Simulation summary

[GGA-PBEsol] Ba3BPO7 (space group P6_3mc): calculated smallest valence-to-conduction band gap at the same k-point = 3.478 eV
[GGA-PBE] Al2GaPAs2 (space group P3m1), at 3 GPa: calculated smallest valence-to-conduction band gap at the same k-point = 1.636 eV
[HSE06@PBE] RbGaH4 (space group I-4m2), +1.5% shear strain between [001] and [110]: calculated smallest valence-to-conduction band gap at the same k-point = 4.925 eV
[HSE06@PBE] Al4SrO7 (space group C2/c), -3.6% uniaxial strain along [100], other dimensions held: calculated smallest valence-to-conduction band gap at the same k-point = 5.747 eV [experiment: Al4SrO7 (C2/c): optical gap = 5.11 eV (powder, doped with 15% Dy3+, combustion synthesis, UV absorption)]
[LDA+SOC] tetradymite-type Sb2SeTe2, +2% biaxial strain in the (0001) plane (remark: doubtful: the gap is so narrow that the bands may be crossed or inverted): calculated smallest valence-to-conduction band gap at the same k-point = 0.251 eV [experiment: unstrained Sb2SeTe2 (R-3m): band gap = 0.34 eV (296 K, optical transmission)]
[GGA-PBE] Al3YSc2N6 (space group C2/m): calculated smallest valence-to-conduction band gap at the same k-point = 0.842 eV
[GLLB-SC] SnCl4 (space group P-43m): calculated smallest valence-to-conduction band gap at the same k-point = 5.392 eV
[HSE06@PBE] MoSe2, free-standing 2D crystal, -1% biaxial strain in its plane: calculated smallest valence-to-conduction band gap at the same k-point = 2.024 eV
[HSE] Na6SbBi (space group P-6m2): calculated smallest valence-to-conduction band gap at the same k-point = 0.484 eV
[HSEsol] AlGa3P2As2 (space group Cm), +1.5% uniaxial strain along [001], other dimensions held: calculated smallest valence-to-conduction band gap at the same k-point = 1.659 eV
[HSE06@PBE] In2O3 (space group Pnma) (remark: doubtful: a single step from semilocal orbitals may not be sound here): calculated smallest valence-to-conduction band gap at the same k-point = 0.648 eV [experiment: In2O3 (Ia-3): optical gap = 3.7 eV (roughly, the onset of strong absorption, above a weak onset, at an unstated temperature)]
[rSCAN] TiBaO3 (space group Pm-3m), on the lattice of SrTiO3: calculated smallest valence-to-conduction band gap at the same k-point = 2.362 eV [experiment: unstrained TiBaO3 (Pm-3m): band gap = 3.41 eV (thermal gap from high-temperature equilibrium conductivity (above 600 C), conductivity minimum vs PO2)]